Simulation summary

rhombohedral B₂O₆SnZn (01-12) surface (space group R-3)
functional: r2SCAN meta-GGA
surface energy: 1.01 J/m2

tetragonal AgAl₃NaSi (space group P4/nmm)
functional: r2SCAN meta-GGA
density: 3.39 g/cm³
energy above competing phases: 14 meV/atom
cohesive energy: 3.31 eV/atom
states at Fermi level: 0.17 per eV per atom

CsPt2As3 (space group R-3m)
functional: r2SCAN meta-GGA
volume: 30.8 Å³/atom

orthorhombic CaNNbO₂ (space group Pmc2₁)
functional: HSE06 hybrid DFT
calculated band gap: 2.79 eV
lab value: CaNNbO2 (alloy, Pnma): band gap 2.1 eV (optical absorption edge)

rhombohedral Na₃S₃SbSe (space group R3c)
functional: r²SCAN+rVV10
calculated least direct gap: 2.10 eV

trigonal Be₂Ni₂Si (20-21) surface (space group P3m1), spin-paired calculation
functional: r2SCAN meta-GGA
surface energy: 2.12 J/m2

orthorhombic BiInO₃ (space group Pna2₁)
functional: r2SCAN meta-GGA
calculated band gap: 3.47 eV

NaInSnP2 (space group R3m), (0001) surface
functional: r²SCAN+rVV10
remark: may be polar
surface energy: 0.62 J/m2